Calculated properties

HSE06 predicts that BeAl6O10 in P21/c has a calculated smallest valence-to-conduction band separation at the same k-point of 7.46 eV.
DD-r2SCANH with spin-orbit coupling gives olivine-type Cd2GeO4 in Pnma (with r2SCAN cell and atomic positions) a calculated smallest valence-to-conduction band separation at the same k-point of 3.97 eV.
optB88-vdW gives monoclinic GdNO5H2 in P21 a calculated smallest valence-to-conduction band separation at the same k-point of 3.28 eV.
G₀W₀@r2SCAN gives calomel (HgCl) (using the r2SCAN-rVV10 relaxed structure) a calculated smallest valence-to-conduction band separation at the same k-point of 4.58 eV.
HSE06 predicts that Ho-211 (CuHo2BaO5) (remark: 4f levels left out) has a calculated smallest valence-to-conduction band separation at the same k-point of 3.77 eV.
Experiment gives CdCeCsSe3 (Cmcm) a band gap of 2.4 eV (orthorhombic). r2SCANh gives orthorhombic CdCeCsSe3 in Cmcm (using the r2SCAN-rVV10 relaxed structure) a calculated smallest valence-to-conduction band separation at the same k-point of 2.70 eV.
HSE06+D3 predicts that orthorhombic FeOCl in Pmmn has a calculated smallest valence-to-conduction band separation at the same k-point of 3.32 eV.
G₀W₀@r2SCAN gives rhombohedral B6P in R-3m (with r2SCAN cell and atomic positions) a calculated smallest valence-to-conduction band separation at the same k-point of 3.65 eV.
optB86b-vdW gives Na2CdGe2Se6 in Cc a calculated smallest valence-to-conduction band separation at the same k-point of 1.33 eV.
When VCu2RbS4 (Ama2) is measured, the band gap is 1.45 eV (optical measurement). G₀W₀@r2SCAN gives orthorhombic VCu2RbS4 in Ama2 (with r2SCAN cell and atomic positions) a calculated smallest valence-to-conduction band separation at the same k-point of 2.19 eV.
r2SCAN+rVV10, corrected for spin-orbit coupling predicts that vacancy-ordered double perovskite Cs2TeBr6 in Fm-3m has a calculated smallest valence-to-conduction band separation at the same k-point of 2.27 eV.
HSE06 predicts that tetragonal Sn3NaK3Se8 in P4/nbm (using the r2SCAN-rVV10 relaxed structure) has a calculated smallest valence-to-conduction band separation at the same k-point of 2.40 eV.
PBE0 predicts that monoclinic KZn4B3O9 in P2/c has a calculated smallest valence-to-conduction band separation at the same k-point of 5.49 eV.
r2SCANh predicts that monoclinic SbTeI in C2/m has a calculated smallest valence-to-conduction band separation at the same k-point of 1.81 eV.
B3LYP predicts that antifluorite Be2C has a calculated smallest valence-to-conduction band separation at the same k-point of 5.61 eV.
PBE predicts that ferrosilite (FeSiO3) in Pbca has a calculated smallest valence-to-conduction band separation at the same k-point of 0.52 eV.
B3LYP gives β-CdTeO3 (with r2SCAN cell and atomic positions) a calculated smallest valence-to-conduction band separation at the same k-point of 4.34 eV.
In the lab, ZrBaO3 (Pm-3m) shows a smallest direct gap of 4.89 eV (cubic perovskite, UV-visible transmittance). r2SCANh predicts that cubic ZrBaO3 (with r2SCAN cell and atomic positions) has a calculated smallest valence-to-conduction band separation at the same k-point of 4.81 eV.
In experiments on CaCl2 (Pnnm), the band gap is 10.5 eV (single crystal, XPS and quantum yield). PBEsol gives orthorhombic CaCl2 in Pnnm a calculated smallest valence-to-conduction band separation at the same k-point of 5.38 eV.
In experiments on CoCr2O4 (Fd-3m), the band gap is 2.5 eV (single crystal, 10 K, optical conductivity onset from reflectivity). HSE06+D3 predicts that spinel CoCr2O4 in Fd-3m (remark: D3 may have made this false) has a calculated smallest valence-to-conduction band separation at the same k-point of 3.90 eV.
Experiment gives Mo3Zn2O8 (P63mc) a smallest direct gap of 1.9 eV (single crystal, photoelectrochemical photocurrent spectrum). evGW0 predicts that hexagonal Mo3Zn2O8 in P63mc (lattice parameters and atomic positions from r2SCAN+U) has a calculated smallest valence-to-conduction band separation at the same k-point of 3.12 eV.
r2SCAN+D4 predicts that Ruddlesden-Popper ZrBa2S4 has a calculated smallest valence-to-conduction band separation at the same k-point of 1.07 eV.
DD-RSH-CAM with spin-orbit coupling gives monoclinic V2Ba2Te2O11 in P21/m (with r2SCAN cell and atomic positions) a calculated smallest valence-to-conduction band separation at the same k-point of 6.14 eV.
Experiment gives HgCs2Se2 (Pbam) an optical gap of 3.0 eV (at an unstated temperature, by diffuse reflectance, on a powder). TASK gives orthorhombic HgCs2Se2 in Pbam (using the r2SCAN-rVV10 relaxed structure) a calculated smallest valence-to-conduction band separation at the same k-point of 3.24 eV.